{"formula": "InZr3", "sg": "P6_3/mmc, hexagonal", "case": "Tl(In) (site 2 of 2), 1 in every 8 substituted", "xc": "GGA-PBEsol", "average DOS within approximately ±0.4 eV of the Fermi level [states/eV per atom]": 0.929}
{"formula": "Ca2MgSbBi", "sg": "Cmc2_1, orthorhombic", "xc": "N12-SX", "average electron effective mass [m₀]": 0.27}
{"formula": "WTaSe3Te", "sg": "Imm2, orthorhombic", "case": "V(Se)^{0} (site 2 of 3), 24-atom supercell", "xc": "r²SCAN+rVV10", "average displacement of first-nearest-neighbor atoms away from the defect site [angstrom]": -0.127, "largest displacement of a host atom [angstrom]": 0.174}
{"formula": "Rh5VMg2B2", "sg": "P4/mbm, tetragonal", "case": "Ti(V), 1 in every 4 substituted", "xc": "HSE", "average DOS within approximately ±0.4 eV of the Fermi level [states/eV per atom]": 0.205, "spin polarisation of the electronic states near the Fermi level [%]": 7.67, "max. atomic spin moment m_s [μB]": 1.353}
{"formula": "Zn2PtTa", "sg": "P4mm, tetragonal", "case": "W(Ta), 1 in every 8 substituted", "xc": "r²SCAN", "average DOS within approximately ±0.4 eV of the Fermi level [states/eV per atom]": 0.305}
{"formula": "SrPt2Si", "sg": "P3212", "case": "La substituting for Sr, 1 in 9", "xc": "HISS", "average DOS within approximately ±0.4 eV of the Fermi level [states/eV per atom]": 0.306}
{"formula": "AlGa3N4", "sg": "Fmm2, orthorhombic", "case": "O(i)^{0}, 32-atom simulation cell, with respect to the elemental phases", "xc": "HSE", "defect formation energy [eV]": 1.79}
{"formula": "SnBiSe", "sg": "P3m1", "case": "In substituting for Bi (next to 3 Bi and 3 Se), 1 in 8", "xc": "r²SCAN+rVV10", "substitution energy E_sub [eV]": 0.23}
{"formula": "(110) Ga2CuPdBa surface", "sg": "P4/nmm, tetragonal", "case": "d_slab = 6.5 Å", "xc": "PET-OMat-S (machine-learned potential)", "surface energy per unit area [J/m²]": 0.62}
{"formula": "Al4Ga2N3As3", "sg": "P3m1, trigonal", "case": "Si(As) (next to 1 Al and 3 Ga), 1 in every 9 substituted", "xc": "r²SCAN", "average DOS within approximately ±0.4 eV of the Fermi level [states/eV per atom]": 0.093}
{"formula": "SrCuP", "sg": "P-6m2", "case": "neutral He interstitial, 24-atom cell", "xc": "r²SCAN", "average DOS within approximately ±0.4 eV of the Fermi level [states/eV per atom]": 0.174}
{"formula": "(101) IrNb surface", "sg": "P4/mmm, tetragonal", "case": "d_slab = 6.9 Å", "xc": "SevenNet-l3i5 (machine-learned potential)", "remark": "doubtful: the cells may differ in a second way, such as a distortion that only some of them made, so their differences needn't come from the stated change", "surface energy per unit area [J/m²]": 1.67}
{"formula": "Pb3Cd4S5Se2", "sg": "P1", "case": "Sn substituting for Pb (site 3 of 3), 1 in 6", "xc": "PET-MAD-S 1.6 (machine-learned potential)", "substitution energy E_sub [eV]": 0.56}
{"formula": "AlDy", "case": "(110) slab, about 10 Å thick, with lutetium in place of the outermost dysprosium", "xc": "WC", "total magnetic moment per atom [μB/atom]": 1.19}
{"formula": "L12 Mn3Sb", "sg": "Pm-3m, cubic", "xc": "r²SCAN", "average DOS within approximately ±0.2 eV of the Fermi level [states/eV per atom]": 1.030, "⟨v_F⟩ [10⁵ m/s]": 3.363, "spin polarisation of the electronic states near the Fermi level [%]": -61.83, "max. atomic spin moment m_s [μB]": 3.841}
{"formula": "BeTl2GeTe4", "sg": "I-42m", "case": "(001) surface, 6.5 Å film", "xc": "r²SCAN", "surface energy per unit area [J/m²]": 0.49}
{"formula": "Y2Cs2S3Te", "sg": "P3m1, trigonal", "case": "V(S)^{0} (site 1 of 3), 32-atom supercell", "xc": "r²SCAN", "calculated widest DOS gap near the Fermi level E_F [eV]": 1.010, "calculated E_gap (HOMO-LUMO) [eV]": 0.080}
{"formula": "RhGe", "sg": "Pnma, orthorhombic", "experiment": "volume 15.01 Å³/atom (diffraction)", "xc": "r²SCAN", "V/N [Å³ per atom]": 15.1}
{"formula": "Ba4SrAu2O8", "sg": "I4/mmm", "case": "La substituting for Ba, 1 in 12", "xc": "r²SCAN", "unit cell dimension a [angstrom]": 8.566, "lattice constant c [angstrom]": 6.939, "average distance from the dopant site to its 8 nearest neighbors [angstrom]": 2.602, "volume change per atom [%]": -0.418}
{"formula": "La2PoH4", "sg": "R-3m, rhombohedral", "case": "I(Po), 1 in every 4 substituted", "xc": "PET-MAD-S 1.6 (machine-learned potential)", "substitution energy E_sub [eV]": -0.31}
{"formula": "CsH6AsC2Se2", "sg": "C2/c", "case": "Si substituting for As, 1 in 4", "xc": "GGA-PBEsol", "net spin magnetic moment per cell [μB]": 1, "max. atomic spin moment m_s [μB]": 0.259}
{"formula": "CuO", "sg": "P4_2/mmc, tetragonal", "case": "Nb(Cu), 1 in every 16 substituted", "xc": "r²SCAN", "remark": "doubtful: a missing or small moment may come from starting with too little spin, or none", "average DOS within approximately ±0.4 eV of the Fermi level [states/eV per atom]": 0.594}
{"formula": "In5CuAg8", "sg": "P3m1, trigonal", "case": "Zn(Ag) (site 6 of 8), with 12.5% zinc", "xc": "GGA-PBEsol", "unit cell dimension a [angstrom]": 3.050, "lattice constant c [angstrom]": 32.65, "average distance from the dopant site to its 12 nearest neighbors [angstrom]": 2.819, "volume change per atom [%]": -0.849}
{"formula": "Ag2Au2ZrScMg2", "sg": "P-4m2, tetragonal", "xc": "r²SCAN+rVV10", "average DOS within approximately ±0.4 eV of the Fermi level [states/eV per atom]": 0.516}
{"formula": "Sr3In4Ge2", "sg": "C2/m", "xc": "PET-OMAD-S (machine-learned potential)", "ΔH_f [eV per atom]": -0.49}
{"formula": "(100) MgCs2I4 surface", "sg": "I4/mmm, tetragonal", "case": "d_slab = 11.6 Å", "xc": "HSE", "average distance from each atom to its closest neighbor [angstrom]": 3.163, "z_max − z_min of the slab's atomic positions [angstrom]": 9.550, "minimum interatomic distance [angstrom]": 2.827}
{"formula": "ZrRb2Cl4Br2", "sg": "C2/m, monoclinic", "xc": "r²SCAN+SOC", "remark": "doubtful", "average electron effective mass [m₀]": 1.95}
{"formula": "Y4GaAsS2", "sg": "P2/m", "xc": "r²SCAN", "average DOS within approximately ±0.4 eV of the Fermi level [states/eV per atom]": 0.283}
{"formula": "MgAg2GaF7", "sg": "Imma", "case": "Br substituting for F (next to 1 Ga), 1 in 28", "xc": "GGA-PBEsol", "calculated widest DOS gap near the Fermi level E_F [eV]": 1.510, "calculated E_gap (HOMO-LUMO) [eV]": 1.510}
{"formula": "LuPtSn", "sg": "P-62m", "case": "(10-10) surface, 12.8 Å film", "xc": "GGA-PBEsol", "electron work function [eV]": 3.68}
{"formula": "AgBi2Se3Cl", "sg": "P21/m", "case": "(010) surface, 10.2 Å film", "xc": "MS1", "remark": "doubtful: it includes the strain energy of another functional's geometry", "surface energy per unit area [J/m²]": 0.33}
{"formula": "BaB2GeO6", "sg": "R-3, rhombohedral", "case": "Al(B), with 25% aluminum", "xc": "HSE", "unit cell dimension a [angstrom]": 4.894, "lattice constant c [angstrom]": 17.66, "average distance from the dopant site to its 3 nearest neighbors [angstrom]": 1.764, "volume change per atom [%]": 4.174}